DFT results

Crystal & Space group & System & Method & Remark & Result & lab value \\
\hline
monoclinic Rb$_2$NaMnO$_4$ & P2$_1$/m & Re$_{\mathrm{Mn}}$ defect, 1 out of 4 & DD-RSH-CAM & - & calculated largest E$_g$ near the Fermi energy 3.635 eV; calculated electronic gap between occupied and empty levels 3.635 eV; net spin magnetisation per cell 6 Bohr magnetons; largest atomic spin magnetic moment 2.341 Bohr magnetons & - \\
Chevrel-phase Mo$_3$Te$_4$ & - & S$_{\mathrm{Te}}$ defect (3-fold site), 1 out of 16 & MS-PBEl & - & calculated largest E$_g$ near the Fermi energy 0.819 eV; calculated electronic gap between occupied and empty levels 0.024 eV & undoped Mo3Te4 (hR15, R-3): band gap 0 eV (a metal, no gap) \\
LiAcSbH & P3m1 & - & PBEsol & - & calculated largest E$_g$ near the Fermi energy 1.152 eV; calculated electronic gap between occupied and empty levels 1.152 eV & - \\
orthorhombic MgSiN2 & Pna21 & Sb substituting for Mg, 25% Sb & r²SCANh & doubtful: the cells may differ in a second way, such as a distortion that only some of them made, so their differences needn't come from the stated change & calculated largest E$_g$ near the Fermi energy 1.024 eV; calculated electronic gap between occupied and empty levels 1.024 eV & undoped MgSiN2 (Pna21): band gap 5.6 eV (X-ray emission and absorption) \\
orthorhombic Sc$_4$N$_2$Te$_3$ & Pnma & Ca$_{\mathrm{Sc}}$ defect (9-fold site), 1 out of 16 & HSE06 & - & calculated largest E$_g$ near the Fermi energy 1.679 eV; calculated electronic gap between occupied and empty levels 0.000 eV & - \\
rhombohedral Sr$_4$HfO$_6$ & R-3c & - & HSE06 & - & calculated largest E$_g$ near the Fermi energy 5.367 eV; calculated electronic gap between occupied and empty levels 5.367 eV & - \\
BN & P-6m2 & neutral N vacancy (site 1 of 2), 48-atom cell & HSE06 & - & calculated largest E$_g$ near the Fermi energy 2.832 eV; calculated electronic gap between occupied and empty levels 0.724 eV; net spin magnetisation per cell 1 Bohr magnetons; largest atomic spin magnetic moment 0.098 Bohr magnetons & undoped BN (P-6m2): optical gap 6.04 eV (deep-UV cryogenic micro-photoluminescence of the exciton) \\
tetragonal SrCaGe & P4/nmm & - & HSE06 & - & calculated largest E$_g$ near the Fermi energy 0.887 eV; calculated electronic gap between occupied and empty levels 0.887 eV & - \\